Calculated properties

Au7Cd2Ag (Cm)
functional: r2SCAN
density: 15.84 g/cm³
mean distance to the nearest neighbour: 2.906 Å
mean distance from Ag to its 12 nearest neighbours: 2.932 Å
mean distance from Cd to its 12 nearest neighbours: 2.942 Å

face-centered cubic palladium, Ge on a lattice site, 1 in every 27 substituted
functional: r2SCAN+SOC
remark: doubtful: it includes the strain energy of another functional's geometry
substitution energy: -1.67 eV

monoclinic Al3As2Sb (Pm)
functional: HSE06
theoretical widest gap near the Fermi level: 1.544 eV
theoretical gap between filled and empty levels: 1.544 eV

trigonal CoAl5(11-20) (P-3m1), film 8.4 angstroms in thickness
functional: HISS
remark: doubtful: it includes the strain energy of another functional's geometry
surface energy: 1.21 J/m2

Ti4TaV3N4 (I4mm)
functional: SevenNet-0 (machine-learned potential)
bulk modulus: 189 GPa

Cu2SiS3 (Fdd2), (010) surface, 16.5 Å film
functional: r2SCAN
theoretical smallest direct gap: 1.359 eV
experimental value: bulk Cu2SiS3 (Cc): band gap = 2.56 eV (powder)

cubic Cu3AsS4 (P-43m)
functional: mBEEF
density of states within about 0.4 eV of the Fermi level: 0.355 states/eV per atom

tetragonal SnGeO2 (P4/nmm), substitutional In impurity at the Sn site, 1 in every 8 substituted
functional: DD-RSH-CAM
theoretical gap between filled and empty levels: 0.449 eV
net spin moment of the cell: 1 μB
largest spin moment on one atom: 0.125 μB

hexagonal CoNi2InSb (P-6m2)
functional: HSE06
remark: doubtful: a missing or small moment may come from starting with too little spin, or none
density of states within about 0.4 eV of the Fermi level: 0.482 states/eV per atom

rhombohedral Mg2PtGaO6 (R3), neutral Mg vacancy (site 1 of 2), relative to the pure elements, supercell of 40 atoms
functional: r2SCAN+D3(BJ)
formation energy: 8.65 eV

tetragonal V2Ir3Zn (P4/mmm)
functional: optB88-vdW
density of states within about 0.2 eV of the Fermi level: 0.905 states/eV per atom

hexagonal Ba2SrCl6 (P-62m), substitutional I impurity at the Cl site (12-fold site), 1 in every 36 substituted
functional: DD-RSH-CAM
theoretical widest gap near the Fermi level: 6.461 eV
theoretical gap between filled and empty levels: 6.461 eV

ZrSe2 (P63mc), sheet, 1 layer
functional: r2SCAN+rVV10
ionization energy: 5.99 eV
experimental value: ZrSe2 (P-3m1): ionisation energy = 6.12 eV (single crystal, (001) face, photoemission)

tetragonal Ag2AlBSe4(100) (I-4), film 5.8 angstroms in thickness
functional: PBEsol
ionization energy: 5.84 eV

TiMoGe4 (C2/m), V substituting for Ti, 1 in 6
functional: HSE06
density of states within about 0.4 eV of the Fermi level: 0.269 states/eV per atom

cubic La4Si3 (I-43d), neutral La vacancy, 28-site supercell, μ_La at the La-rich limit
functional: LDA
remark: doubtful: it includes the strain energy of another functional's geometry
formation energy: 3.70 eV

HfZrS2Se2 (Pm), sheet, 1 layer
functional: r2SCAN+D3(BJ)
remark: doubtful
ionization energy: 6.13 eV

NbWSi2C4 (P3m1), N substituting for C (next to 1 Si and 3 W), 1 in 16
functional: r2SCAN
lattice constant a: 3.134 Å
lattice constant c: 11.07 Å
mean distance from the doped site to its 4 nearest neighbours: 2.055 Å
change in volume per atom: -0.620 %

orthorhombic BaPtAl2 (Cmcm)
functional: optB88-vdW
density of states within about 0.4 eV of the Fermi level: 0.526 states/eV per atom

tetragonal Cu4Al(101) (I4/m), film 9.2 angstroms in thickness
functional: PBEsol
theoretical band gap: 0.00 eV

SrHOBr (C2/m), (010) surface, 8.5 Å film
functional: r2SCAN
surface energy: 0.44 J/m2

monoclinic Ge5Si3C6 (Cm), substitutional Al impurity at the Si site (site 3 of 3), 1 in every 9 substituted
functional: PBEsol
density of states within about 0.4 eV of the Fermi level: 0.154 states/eV per atom

In3GaSe3S (Pmc21)
functional: HISS
mean electron effective mass: 0.17 m_e

tetragonal Mg2Cd3Te5(100) (I-4m2), film 9.2 angstroms in thickness
functional: r2SCAN
surface energy: 0.31 J/m2

ThOI2 (R3m)
functional: TASK
hole mass (harmonic mean over directions): 0.572 m_e

tetragonal RuCu4Au4 (I4/mmm)
functional: r2SCAN
lattice constant a: 8.612 Å
lattice constant c: 3.558 Å
density: 14.39 g/cm³
mean distance to the nearest neighbour: 2.637 Å
mean distance from Au to its 12 nearest neighbours: 2.796 Å

tetragonal Ti3Ni5(110) (P4/mmm), film 6.5 angstroms in thickness
functional: r2SCAN+rVV10
work function: 4.40 eV

MoCu (P4/mmm), (110) surface, 7.2 Å film
functional: HISS
work function: 4.10 eV

hexagonal Mn2IrN (P-6m2)
functional: r2SCAN
remark: doubtful: a missing or small moment may come from starting with too little spin, or none
density of states within about 0.2 eV of the Fermi level: 0.970 states/eV per atom

trigonal ZrCo3Ni3Ge6 (P31m), neutral Ni vacancy, relative to the pure elements, supercell of 39 atoms
functional: PBEsol
formation energy: 0.96 eV

hexagonal Mg3RuRh2Sn3(10-10) (P-62m), film 6.5 angstroms in thickness
functional: rMS-RPBEl
density of states within about 0.2 eV of the Fermi level: 0.575 states/eV per atom

ScZr4In5 (P4/mmm), (110) surface, 8.8 Å film
functional: HSE06
remark: doubtful: it includes the strain energy of another functional's geometry
surface energy: 1.34 J/m2